PtCo$_2$Fe$_3$(10$\bar{1}$0) slab (space group P$\bar{3}$m1, No. 164), slab thickness = 7.0 Å
functional: r2SCAN
remark: doubtful: the result may have an error that comes from the set-up or the analysis
maximum local spin moment: 3.309 μ_B

Ta$_2$Sr$_3$O$_8$ (space group R$\bar{3}$m, No. 166), neutral Sr monovacancy (VSr) (4-fold site), cell size N$_{atoms}$ = 52
functional: GAM
remark: doubtful: the cell's symmetry or starting geometry may have kept it from a lower structure
maximum local spin moment: 0.393 μ_B

ZnMoO4 (space group C2/m), Cl substituting for O (site 3 of 5), 1 in 16
functional: HSE06
remark: doubtful: two programs disagree under PBEsol
maximum local spin moment: 0.499 μ_B

VEuO$_4$, (001)-oriented film, around 11 angstroms thick, outermost oxygen swapped out for sulfur
functional: HSEsol
remark: doubtful: the run may have ended in a false, metastable or unconverged electronic or spin state
maximum local spin moment: 6.438 μ_B

FeLiN(100) slab (space group Pmn2$_1$, No. 31), slab thickness = 4.3 Å
functional: PBEsol
remark: doubtful
maximum local spin moment: 2.145 μ_B

cadmoselite (CdSe), substitutional C on the Se site (CSe), substitution level 1/18
functional: r2SCAN
remark: doubtful
maximum local spin moment: 0.967 μ_B

CrAsSe(001) slab (space group P2$_1$3, No. 198), slab thickness = 9.0 Å
functional: r2SCAN
maximum local spin moment: 3.167 μ_B

TiMnO4 (space group I-4m2), (100) surface, 3.7 Å film
functional: PBEsol
maximum local spin moment: 2.225 μ_B

NdTe3 (space group Cmcm)
functional: rVV10
maximum local spin moment: 3.145 μ_B

Mn2Ga2Se5 (space group P-3m1), sheet, 1 layer
functional: r2SCAN
remark: not the ground state
maximum local spin moment: 4.525 μ_B

Ca2CoTeO6 (space group P21/c), (010) surface, 5.6 Å film
functional: rMS-RPBEl
maximum local spin moment: 2.677 μ_B

CrPS$_4$ (space group C2/m, No. 12)
functional: MGGAC
maximum local spin moment: 2.980 μ_B
experiment: ordered moment 2.8 μB (for Cr, give or take 0.1, at 3 K, by neutron diffraction, on a powder)

Sc7NiBr12 (space group R-3)
functional: r2SCAN
maximum local spin moment: 0.564 μ_B

ScGdGe(100) slab (space group I4/mmm, No. 139), slab thickness = 4.2 Å
functional: PBEsol
maximum local spin moment: 7.147 μ_B

VCa$_2$O$_4$, (010)-oriented film, ~14 Å thick, indexed on the ordered crystal's axes, outermost Ca replaced by Sr
functional: PBEsol
maximum local spin moment: 0.816 μ_B

Zr2CoS4 (space group Cm), (010) surface, 7.2 Å film
functional: r2SCAN
maximum local spin moment: 1.889 μ_B

Sr2AlNbO6 (space group Fm-3m), In substituting for Nb, 1 in 4
functional: r2SCAN+D3(BJ)
maximum local spin moment: 0.156 μ_B

Sn$_4$MnTe$_5$ (space group I4, No. 79)
functional: r2SCAN
remark: not the ground state
maximum local spin moment: 4.584 μ_B

FeSbTe(001) slab (space group P2$_1$/c, No. 14), slab thickness = 5.9 Å
functional: PBEsol+SOC
maximum local spin moment: 1.985 μ_B
magnitude of the largest atomic orbital magnetic moment: 0.087 μ_B

Co$_7$Nb$_2$(001) slab (space group C2/m, No. 12), slab thickness = 17.5 Å
functional: HSE03
maximum local spin moment: 1.956 μ_B

BaCrP2O7 (space group P-1)
functional: AM05
maximum local spin moment: 3.712 μ_B

Fe$_2$CdO$_4$ (space group I4$_1$/amd, No. 141)
functional: r2SCAN
maximum local spin moment: 4.031 μ_B

MoO$_2$, (111)-oriented film, ~8 Å thick
functional: MGGAC
maximum local spin moment: 1.821 μ_B

Fr4IrO4 (space group C2/m)
functional: PBEsol
remark: not the ground state; doubtful
maximum local spin moment: 1.263 μ_B